Q: What does r2SCAN give for cobalt monoboride (Pnma)?
A: The formation energy is -0.3 eV per atom.

Task: estimate the revPBE+D3 result for Mn5Si3-type Y5Si3.
Answer: formation energy -0.8 eV per atom

Task: estimate the HSEsol result for Mo5Ge3 (P6_3/mcm).
Answer: a 7.351 Å and c-axis lattice parameter 5.049 Å

Task: estimate the r2SCAN result for rhombohedral gallium fluoride.
Answer: formation energy -2.9 eV per atom
In the lab, GaF3 (R-3c) shows a formation enthalpy of -1163 kJ/mol (hexagonal).

Q: What does PBE give for B1 magnesium oxide?
A: The elastic stiffness constant C33 is 268 GPa, the elastic stiffness constant C44 is 141 GPa and the elastic stiffness constant C66 is 141 GPa.
As measured, MgO (Fm-3m) has a C44 of 148 GPa (single crystal, 298 K, adiabatic).

Q: What does rev-vdW-DF2 give for cubic strontium titanate (Pm-3m)?
A: The elastic stiffness constant C33 is 337 GPa, the elastic stiffness constant C44 is 115 GPa and the elastic stiffness constant C66 is 115 GPa.
In the lab, SrTiO3 (Pm-3m) shows a C44 of 123 GPa (cubic, single crystal).

Task: estimate the r2SCAN result for barium manganese arsenide (I4/mmm).
Answer: a 4.176 Å and c-axis lattice parameter 13.508 Å
As measured, BaMn2As2 (I4/mmm) has a = 4.169, c = 13.473 Å (tetragonal ThCr2Si2-type, single crystal, 293 K, single-crystal x-ray diffraction).

Task: estimate the r2SCANh result for KAg2SbS4 (I-42m).
Answer: atomic volume 25 Å^3/atom
Measurements on it find a volume of 25.01 Å³/atom (diffraction).

Task: estimate the r2SCAN result for LiMgVO4 (Cmcm).
Answer: ε_∞ 3.41

Q: What does r2SCAN+rVV10 give for vacancy-ordered double perovskite cesium tellurium iodide?
A: The a is 11.683 Å.
Experimentally, it has a = 11.72 Å (cubic).

Q: What does G₀W₀@PBE give for hexagonal praseodymium(III) oxide (r2SCAN-optimized structure) (remark: 4f levels left out)?
A: The calculated E_g^dir is 5.89 eV.

Q: What does PBE give for K2PdSe10 (Pbam)?
A: The atomic volume is 32 Å^3/atom.

Q: What does BEEF-vdW give for Cr3B4 (Immm)?
A: The atomic volume is 8 Å^3/atom.
In experiments on Cr3B4 (Immm), the volume is 8.20 Å³/atom (diffraction).

Task: estimate the rev-vdW-DF2 result for CsYZnSe3 (Cmcm).
Answer: atomic volume 30 Å^3/atom
In the lab, it shows a volume of 29.82 Å³/atom (153 K, diffraction).

Task: estimate the LAK result for K3YF6 (P21/c) (remark: without LO-TO splitting).
Answer: highest optical phonon frequency at Γ 467 cm^-1

Task: estimate the BLYP result for antifluorite beryllium carbide.
Answer: elastic stiffness constant C33 568 GPa, elastic stiffness constant C44 187 GPa and elastic stiffness constant C66 187 GPa

Task: estimate the r2SCAN+D4 result for europium (Im-3m).
Answer: atomic volume 43 Å^3/atom

Q: What does PBEsol give for tungsten oxytetrafluoride (P-1) (remark: it relaxed far from the starting structure)?
A: The a is 5.788 Å, the b is 9.097 Å, the c-axis lattice parameter is 9.161 Å, the unit cell angle ∠(b, c) is 110.72 degrees, the β angle is 91.56 degrees and the angle between the a and b axes is 91.04 degrees.

Q: What does vdW-DF3-opt2 give for chalcopyrite zinc tin arsenide (I-42d)?
A: The elastic stiffness constant C33 is 85.1 GPa, the elastic stiffness constant C44 is 40.7 GPa and the elastic stiffness constant C66 is 40.9 GPa.

Task: estimate the LDA result for α′-gallium(III) sulfide (Cc) (remark: the highest of several in any direction).
Answer: Γ-point LO phonon wavenumber 424 cm^-1
As measured, Ga2S3 (γ, F-43m) has a zone-centre LO phonon of 10.8 THz (298 K, infrared reflectivity).

Task: estimate the PBE0 result for zirconium trichloride (P6_3/mcm) (remark: in its own antiferromagnetic order).
Answer: magnetic moment 0.0 μB/atom

Task: estimate the revPBE result for sillenite-type Bi12TiO20.
Answer: a 10.482 Å
Measurements on it find a = 10.188 Å (X-ray diffraction).

Task: estimate the r2SCAN result for CsB3O5 (P212121).
Answer: a 6.237 Å, b 8.533 Å and c-axis lattice parameter 9.255 Å
When it is measured, a = 6.18, b = 8.48, c = 9.17 Å (diffraction, on the paper's own axes).

Q: What does r2SCAN with its own U and V give for GdScS3 (Pnma) (r2SCAN-optimized structure)?
A: The spin magnetic moment of Gd is 6.97 μB.

Q: What does r2SCAN+rVV10, corrected for spin-orbit coupling give for CsTmZnTe3 (Cmcm) (remark: 4f levels left out)?
A: The calculated band-gap energy is 1.5 eV.

Task: estimate the BLYP result for bismutocolumbite (bismuth niobate).
Answer: formation energy -2.2 eV per atom

Task: estimate the PBE result for crocoite (lead chromate).
Answer: B_0 29 GPa
In experiments on PbCrO4 (P21/c), the bulk modulus is 57 GPa (powder, 295 K, X-ray diffraction in a diamond cell).

Q: What does PBE+D3 give for eitelite Na2Mg(CO3)2?
A: The a is 4.952 Å and the c-axis lattice parameter is 16.346 Å.
In the lab, it shows a = 4.938, c = 16.388 Å (298 K, synchrotron powder XRD).

Task: estimate the HSEsol result for alpha-dysprosium(III) sulfide.
Answer: a 7.197 Å, b 3.842 Å and c-axis lattice parameter 14.990 Å
When Dy2S3 (Pnma) is measured, a = 7.282, b = 3.878, c = 15.14 Å (295 K, powder X-ray diffraction, on the paper's own axes).

Task: estimate the MS2 result for Bi3(TeO6)(BO3) (P6_3).
Answer: a 8.800 Å and c-axis lattice parameter 5.828 Å
Experimentally, it has a = 8.751, c = 5.898 Å (293 K, diffraction).

Task: estimate the HSE06 result for Th3P4-type La3S4.
Answer: atomic volume 24 Å^3/atom
When it is measured, the volume is 23.76 Å³/atom (diffraction).

Task: estimate the vdW-DF3-opt2 result for Nowotny–Juza lithium zinc phosphide.
Answer: a 5.709 Å
Measurements on LiZnP (F-43m) find a = 5.779 Å (experimental value quoted from Pearson's Handbook).